Crystal	Symmetry	measured	Functional	Remark	Formation energy [eV/atom]
PbTi2SnS6 (lead titanium tin sulfide)	P4/mmm	-	SevenNet-0 (machine-learned potential)	-	-0.80
Na2Li3CrF8 (sodium lithium chromium fluoride)	R-3m	-	PBE+U	-	-3.09
GaAlNAs	R3m	-	GGA-PBEsol	doubtful: it includes the strain energy of another functional's geometry	-0.27
TiMoC (titanium molybdenum carbide)	R3m	-	SCAN	-	-0.46
Fe2CoNi intermetallic	Imm2	-	PET-OMat-S (machine-learned potential)	-	0.04
Ir2Pd2AlAs (iridium palladium aluminum arsenide)	P4mm	-	PET-MAD-S 1.6 (machine-learned potential)	-	-0.39
In2Ga2AlAs5 (indium gallium aluminum arsenide)	C2	-	GGA-PBEsol	-	-0.27
Hf2W2C3 (hafnium tungsten carbide)	R-3m	-	PET-OMat-S (machine-learned potential)	-	-0.23
AuCoF3 (gold cobalt fluoride)	R-3c	-	PBE+U	-	-1.53
RuCoIrSi6	I4mm	-	PET-OMat-S (machine-learned potential)	-	-0.40
YAl2	Fd-3m	formation enthalpy -160.4 kJ/mol (Calvet calorimetry)	DFT-LDA	doubtful: it includes the strain energy of another functional's geometry	-0.56
WMoS2Se2	P3m1	-	PBE+D3(BJ)	-	-0.80
ZrW2N3 (zirconium tungsten nitride)	I4/mmm	-	MACE-MPA-0 (machine-learned potential)	-	-0.61
Hf2GeNbO8	Pmm2	-	GGA-PBEsol	-	-2.81
NaB (sodium boride)	P63/mmc	-	r²SCAN	-	0.04
Ba8Pb2AsP	Amm2	-	PBEsol+D3(BJ)	doubtful: it includes the strain energy of another functional's geometry	-0.60
AuFeF4 (gold iron fluoride)	I4/mcm	-	PBE+U	-	-1.76
LaPb2NbO6 (lanthanum lead niobium oxide)	P4/mmm	-	GGA-PBE	-	-1.93
TiWGe2Si2	C2	-	DFT-LDA	doubtful: it includes the strain energy of another functional's geometry	-0.35
Mo3NbS8 (molybdenum niobium sulfide)	Pmm2	-	vdW-DF-C09	-	-1.30
Sr2CaZr2O7 (strontium calcium zirconium oxide)	I4mm	-	GGA-PBE	-	-3.17
W4N3 (tungsten nitride)	I4/mmm	-	r²SCAN	-	0.04
Pb6MgSe7 (lead magnesium selenide)	R-3m	-	BLYP	doubtful: it includes the strain energy of another functional's geometry	-0.68
Pd2CuSn intermetallic	Pmm2	-	MACE-MPA-0 (machine-learned potential)	-	-0.35
WTaC2 (tungsten tantalum carbide)	R-3m	-	GGA-PBE	-	-0.23
Hf3WFe8 intermetallic	P3m1	-	GGA-PBE	-	-0.22
MnFePd3Co3	Amm2	-	PET-OMat-S (machine-learned potential)	-	-0.01
Ru2PtNiSi4	Pm	-	SCAN	doubtful: it includes the strain energy of another functional's geometry	-0.65
Lu4PtCd intermetallic	F-43m	-	BLYP	doubtful: it includes the strain energy of another functional's geometry	-0.63
Pt4TiSi3 (platinum titanium silicide)	Pm	-	WC	-	-0.69
NaCuO (sodium copper oxide)	P4/mmm	-	GGA-PBEsol	-	-0.91
Mn4NiZn5 intermetallic	Cmmm	-	PET-OMat-S (machine-learned potential)	-	0.00